LaTaFeSn2 in #65 (2 + 2 superlattice) was studied in DFT (PBEsol), where its mean atomic volume equals 22 Å^3/atom.
AgCuCdSnSe4 in I-4 was studied in DFT (r2SCAN), where its formation energy equals -0.4 eV/atom.
Within DFT (PBEsol), CuInBr4 in #82 is found to have a formation energy of -0.8 eV/atom.
Within DFT (r2SCAN), HfNi4Ag in #216 is found to have a mean atomic volume of 13 Å^3/atom.
Within MACE-MPA-0+D3(BJ) (machine-learned potential), Cu2ScAlO4 in R-3m (1 + 1 superlattice) is found to have a K_0 of 149 GPa.
Within r2SCAN-L, Fe2Ni5Pd5 in #47 (1 + 1 superlattice) is found to have a DOS within ~0.4 eV of E_F of 0.896 states/eV per atom, a spin polarization ratio near the Fermi energy of -63.65 % and a largest single-site spin moment (m_max) of 3.199 Bohr magnetons.
Within hybrid DFT (HSE06), NbW3 in Immm is found to have a calculated band-gap energy of 0.0 eV.
Within vdW-DF2, Pt2Cu3Ag3 in R-3m (2 + 2 superlattice) (remark: doubtful: it includes the strain energy of another functional's geometry) is found to have a formation energy of 0.1 eV/atom.
Within AM05, SrMg2InO in P4/mmm (remark: doubtful: it includes the strain energy of another functional's geometry) is found to have a formation energy of -1.0 eV/atom.
Ca2SnPbAsP in #99 (1 + 1 superlattice) was studied in hybrid DFT (HSE06), where its DOS within ~0.4 eV of E_F equals 0.191 states/eV per atom, its G_Hill equals 25.42 GPa, its modulus of elasticity (Hill average) equals 64.20 GPa, its elastic stiffness coefficient c11 equals 77.24 GPa, its elastic stiffness coefficient c12 equals 50.93 GPa and its elastic stiffness coefficient c13 equals 17.03 GPa.
CdHgSn2Se2 in Pmma (2 + 2 superlattice) was studied in DFT (r2SCAN), where its formation energy equals -0.2 eV/atom.
AgGaSe2 in P-4m2 was studied in SevenNet-0+D3(BJ) (machine-learned potential), where its mean atomic volume equals 25 Å^3/atom. Measurements on AgGaSe2 (I-42d) find a volume of 24.26 Å³/atom (diffraction).